Computed values

trigonal TiTa2V3N6 (space group P3m1, #156) was studied in r²SCAN+D3(BJ), where its formation energy from the elements equals -1.40 eV/atom. Within r²SCAN, GaAl2BP4 (space group R3m) (+2.4% biaxial strain in the (0001) plane, other dimensions held) is found to have a strain energy E_s of 14.47 meV/atom and a ⟨σ_∥⟩ (tension positive) of 5.021 GPa. Within HSE, monoclinic Nb2CuRh (space group C2/m, #12) is found to have a formation energy from the elements of -0.22 eV/atom. Within PET-OMAD-S (machine-learned potential), C (space group Fd-3m) (+2.4% biaxial strain in the (110) plane) is found to have a mean atomic volume of 5.9 Å^3/atom. In experiments on unstrained C (Fd-3m), the volume is 5.67 Å³/atom (313 K, diffraction).